DFT results

Task: estimate the BEEF-vdW result for the (100) tetragonal MnNi₃ surface [I4/mmm] (5.2 Å film) (remark: not the ground state).
Answer: magnetization M 1.38 μB per atom

Task: estimate the r2SCAN+rVV10 result for orthorhombic CaCu₃O₄ [Cmmm].
Answer: enthalpy of formation -1.37 eV/atom

Q: What does GGA-PBEsol give for Ge substituting for Pt in L12 CrPt3 [Pm-3m] (16.7% Ge)?
A: The unit cell dimension a is 3.873 Å, the average distance from the dopant site to its 12 nearest neighbors is 2.738 Å and the volume change per atom is 0.845 %.

Task: estimate the LDA result for a two-dimensional structure of monoclinic Ge₃S₂I₂ [C2/m] (1 layer).
Answer: IP 5.46 eV

Q: What does PET-MAD-S 1.6 (machine-learned potential) give for monoclinic CdHg₄S₅ [Cm]?
A: The lowest optical phonon frequency at Γ (imaginary shown as negative) is 19.70 cm^-1.

Q: What does GGA-PBEsol give for orthorhombic Ca₂HfPt₇P₃ [F222]?
A: The density of states N(E) averaged over approximately E_F ± 0.4 eV is 0.334 states/eV per atom.

Q: What does LDA give for Sn substituting for Sb in CdAlSbSe [R3m] (1 in 16) (remark: doubtful)?
A: The cell spin magnetic moment is 0.004 Bohr magnetons and the largest local spin magnetic moment μ_spin is 0.001 Bohr magnetons.

Q: What does GGA-PBEsol give for orthorhombic K₂SiAs₂ [Ibam]?
A: The G_VRH is 11.12 GPa, the E_VRH is 28.80 GPa, the isotropic Poisson ratio (VRH) is 0.294, the aggregate compressional wave velocity V_P is 3.606 km s⁻¹, the v_t (polycrystal) is 1.946 km s⁻¹ and the Θ_D (elastic) is 210.6 K.

Q: What does HSE12s give for a Ga-for-Pt substitution (GaPt) in monoclinic PtPdNi₂Ge₄ [Pm] (1 in 4)?
A: The density of states N(E) averaged over approximately E_F ± 0.4 eV is 0.253 states/eV per atom.

Q: What does HISS give for the (100) surface of La4CoBi2 [I4/mmm] (7.4 Å film)?
A: The work function φ is 3.04 eV.

Task: estimate the HSE06 result for the (100) tetragonal Hf₂Zn surface [I4/mmm] (9.6 Å film).
Answer: work function φ 3.56 eV

Task: estimate the PET-MAD-S 1.6 (machine-learned potential) result for orthorhombic ZrAsS [Immm].
Answer: G_VRH 55.49 GPa, E_VRH 139.4 GPa, isotropic Poisson ratio (VRH) 0.256, aggregate compressional wave velocity V_P 5.486 km s⁻¹, v_t (polycrystal) 3.142 km s⁻¹ and Θ_D (elastic) 386.0 K

Q: What does GGA-PBEsol give for Sr3Pd4Bi2Sb2 [P-3m1]?
A: The unit cell dimension a is 4.754 Å and the c-axis lattice parameter is 13.91 Å.

Q: What does mBEEF give for RhBi2 [P21/c]?
A: The density of states N(E) averaged over approximately E_F ± 0.4 eV is 0.325 states/eV per atom.

Q: What does r²SCAN give for a neutral Sb vacancy defect (VSb) in tetragonal MnNi₅Sb [P4/mmm] (28-atom cell, from the pure elements)?
A: The formation energy is 3.18 eV.

Task: estimate the r²SCAN result for the (101̄0) hexagonal KCoCl₃ surface [P6₃/mmc] (17.7 Å film).
Answer: largest local spin magnetic moment μ_spin 2.626 Bohr magnetons

Task: estimate the r²SCAN result for monoclinic Bi₂MoO₆ [C2/m].
Answer: crystallographic density D_x 8.180 g cm⁻³, avg. NN distance r_NN 2.038 Å, unit cell dimension a 16.09 Å, cell parameter along the b axis 3.817 Å, c-axis lattice parameter 8.253 Å and β angle of the conventional unit cell 102.3 deg
As measured, Bi2MoO6 (γ, koechlinite, Pca21) has a density of 8.26 g/cm³ (pycnometry).

Task: estimate the r2SCAN+D3(BJ) result for a neutral Ti vacancy defect (VTi) (10-fold site) in tetragonal Ti₂PdCu₂ [P4/nmm] (40-atom cell, from the pure elements) (remark: doubtful).
Answer: formation energy 2.81 eV

Q: What does PET-OMat-S+D3(BJ) (machine-learned potential) give for a neutral Cd vacancy defect (VCd) (next to 1 Se and 3 Te) in rhombohedral Cd₄Zn₃Se₂Te₅ [R3m] (42-atom cell, from the pure elements)?
A: The formation energy is 1.73 eV.

Task: estimate the HSE06 result for tetragonal RuAl₂ [I4/mmm].
Answer: computed maximum bandgap in the neighbourhood of the Fermi energy 0.488 eV and computed occupied-unoccupied gap 0.488 eV
Experiment gives RuAl2 (Fddd) a band gap of 0.3 eV (polycrystal, 95% dense, Arrhenius fit of resistivity above 500 K).

Task: estimate the HSE06 result for a (110)-oriented film of MgScAu₂ (about 9 Å thick, with Ag for the outermost Au).
Answer: work function φ 3.74 eV

Q: What does HSE06 give for monoclinic Cs₆Fe₂O₅ [Cm]?
A: The computed maximum bandgap in the neighbourhood of the Fermi energy is 2.840 eV, the computed occupied-unoccupied gap is 2.840 eV and the largest local spin magnetic moment μ_spin is 3.344 Bohr magnetons.

Q: What does GGA-PBEsol give for orthorhombic Pb₄CdS₅ [Immm]?
A: The hole effective mass m_h* harmonically averaged over directions is 0.359 m_0.

Q: What does HSE06 give for Sr2ZrPbO6 [R3]?
A: The hole effective mass m_h* harmonically averaged over directions is 0.960 m_0 and the frequency of the highest optical mode at Γ in the computed cell is 750.8 cm^-1.

Q: What does r²SCAN give for the (110) surface of Mg3IrAu2 [P4/mmm] (6.6 Å film)?
A: The avg. NN distance r_NN is 2.712 Å, the film thickness t from the outermost nuclear positions is 4.660 Å and the minimum distance between any two atoms is 2.568 Å.

Q: What does r²SCAN give for a two-dimensional structure of orthorhombic SnTe (tin telluride) [Pnma] (3 layers)?
A: The computed direct band gap is 0.811 eV.
Measurements on SnTe (ferroelectric distorted rock salt, 1 unit cell thick, Fm-3m) find a band gap of 1.5 eV (few layers, film, 0.63 nm, (001) face, 4.7 K, scanning tunneling spectroscopy).

Task: estimate the HSE06 result for trigonal Ho₂CN₂O₂ [P3̄m1].
Answer: largest local spin magnetic moment μ_spin 3.947 Bohr magnetons

Q: What does r2SCAN+SOC give for a neutral Nb vacancy defect (VNb) (site 1 of 2) in hexagonal Nb₃MoN₄ [P6̄m2] (32-atom cell, from the pure elements)?
A: The formation energy is 2.34 eV.

Task: estimate the LDA (VWN) result for orthorhombic AgSn₄ [Ccce].
Answer: density of states N(E) averaged over approximately E_F ± 0.4 eV 0.476 states/eV per atom

Q: What does r2SCAN+SOC give for the (100) tetragonal YRh₂B₂C surface [I4/mmm] (7.5 Å film)?
A: The work function φ is 4.33 eV.

Task: estimate the BEEF-vdW result for neutral interstitial B (Bᵢ) in trigonal YPd₃AuB [P3̄1m] (36-atom cell).
Answer: density of states N(E) averaged over approximately E_F ± 0.4 eV 0.414 states/eV per atom

Task: estimate the PET-OMAD-S+D3(BJ) (machine-learned potential) result for the (112̄0) rhombohedral LiVSe₂ surface [R3m] (13.4 Å film).
Answer: surface formation energy 1.59 J/m2